{"formula": "CuNCO", "sg": "P2₁/m, #11", "case": "-0.75% (001) biaxial strain", "xc": "r2SCAN+D3(BJ)", "mean electron mass [m_e]": 1.24}
{"formula": "Li6AsP", "sg": "P-6m2", "xc": "r2SCAN", "theoretical band gap [eV]": 1.04}
{"formula": "potassium tetratitanate", "sg": "C2/m, #12", "case": "+1.2% [010] uniaxial strain", "xc": "HSE06", "longest distance from K to its first shell of neighbours [Å]": 3.541, "mean transverse strain [%]": -0.381}
{"formula": "CsTaAs₂O₈", "sg": "C2/m, #12", "case": "biaxially strained by +1% in the (010) plane, cell otherwise fixed", "xc": "HSE06", "mean distance to the nearest neighbour [Å]": 1.827, "shortest distance from As to its first shell of neighbours [Å]": 1.632, "longest distance from As to its first shell of neighbours [Å]": 1.706}
{"formula": "zinc tantalate", "sg": "C2, #5", "case": "biaxially strained by +2.4% in the (001) plane, cell otherwise fixed", "xc": "HSE06", "theoretical band gap [eV]": 5.28, "expt.": "unstrained ZnTa2O6 (Pbcn): band gap = 4.36 eV"}
{"formula": "brookite TiO2", "sg": "Pbca", "case": "+1.5% uniaxial strain along [100]", "xc": "r2SCAN", "theoretical smallest direct gap [eV]": 2.654, "expt.": "unstrained TiO2 (brookite, Pbca): band gap = 3.2 eV (approximate)"}
{"formula": "InAl2Ga2Sb3As2", "sg": "Cm", "xc": "PBEsol", "volume [Å³/atom]": 27.3}
{"formula": "Si₄CSn₃", "sg": "Cm, #8", "case": "under 0.5 GPa", "xc": "BEEF-vdW", "volume [Å³/atom]": 22.3}
{"formula": "silver tantalate", "sg": "C2/m, #12", "xc": "PBEsol", "volume [Å³/atom]": 13.0, "expt.": "AgTaO3 (R3c): volume = 12.10 Å³/atom (diffraction)"}
{"formula": "W₂CoAg", "sg": "Pmm2, #25", "case": "under 8 GPa", "xc": "r2SCAN", "density of states within about 0.2 eV of the Fermi level [states/eV per atom]": 0.742, "mean Fermi velocity [10⁵ m/s]": 3.500}
{"formula": "TaWV₂Se₈", "sg": "Imm2, #44", "case": "magnetic ordering: ferromagnetic", "xc": "HLE17", "net moment [μB/atom]": 0.17}
{"formula": "TaRh₃", "sg": "P6₃/mmc, #194", "xc": "LDA", "remark": "doubtful: it includes the strain energy of another functional's geometry", "energy of formation [eV/atom]": -0.60}
{"formula": "ordered Si₀.₅Ge₀.₅", "sg": "P6̄m2, #187", "case": "+0.75% (101̄0) biaxial strain", "xc": "PET-MAD-S 1.6 (machine-learned potential)", "energy relative to the unstrained cell [meV/atom]": 1.417, "mean in-plane stress, positive in tension [GPa]": 1.315}
{"formula": "Mn₃Fe₂Co₃", "sg": "Pmm2, #25", "xc": "r2SCAN", "remark": "doubtful: it includes the strain energy of another functional's geometry", "energy of formation [eV/atom]": 0.27}
{"formula": "NaUO4", "sg": "R-3m", "case": "+3.6% biaxial strain in the (0001) plane", "xc": "OFR2", "density of states within about 0.2 eV of the Fermi level [states/eV per atom]": 0.474, "energy relative to the unstrained cell [meV/atom]": 29.10, "mean in-plane stress, positive in tension [GPa]": 9.265}
{"formula": "In3NAs2", "sg": "P3m1", "case": "at 1 GPa", "xc": "PBEsol", "density of states within about 0.4 eV of the Fermi level [states/eV per atom]": 0.133}
{"formula": "Al₅NPAs₃", "sg": "R3m, #160", "xc": "PET-MAD-S 1.6 (machine-learned potential)", "remark": "without LO-TO splitting", "top optical phonon [cm-1]": 710}
{"formula": "TiNbAs", "sg": "P4/nmm, #129", "case": "keeping the TiNbSb lattice", "xc": "r2SCAN", "mean distance to the nearest neighbour [Å]": 2.844, "mean distance from the As site to its 10 nearest neighbours [Å]": 2.916}
{"formula": "FeCo2Ni", "sg": "I-4m2", "case": "+1.6% biaxial strain in the (001) plane, other dimensions held", "xc": "HISS", "remark": "doubtful: the cells may be in different spin or electronic states, so their differences needn't come from the stated change", "density of states within about 0.2 eV of the Fermi level [states/eV per atom]": 0.278, "spin polarisation near the Fermi level [%]": -29.69, "largest spin moment on one atom [μB]": 3.453}
{"formula": "krypton", "sg": "P6₃/mmc, #194", "xc": "vdW-DF3-opt1", "volume [Å³/atom]": 42.2}
{"formula": "RbInP", "sg": "C2/m, #12", "xc": "PET-MAD-S 1.6 (machine-learned potential)", "lowest optical phonon at the zone centre (negative if imaginary) [cm⁻¹]": 60.47}
{"formula": "KGaBr₆", "sg": "P1, #1", "case": "-1% [001] uniaxial strain", "xc": "r2SCAN", "volume [Å³/atom]": 37.6}
{"formula": "SrSnS₂", "sg": "R3̄m, #166", "xc": "RPA@r2SCAN", "remark": "doubtful: it includes the strain energy of another functional's geometry", "energy relative to the Amm2 structure [meV/atom]": 57.26}
{"formula": "Ba₄Hf₃TiO₁₂", "sg": "Amm2, #38", "xc": "TM", "remark": "doubtful: it includes the strain energy of another functional's geometry", "energy of formation [eV/atom]": -3.47}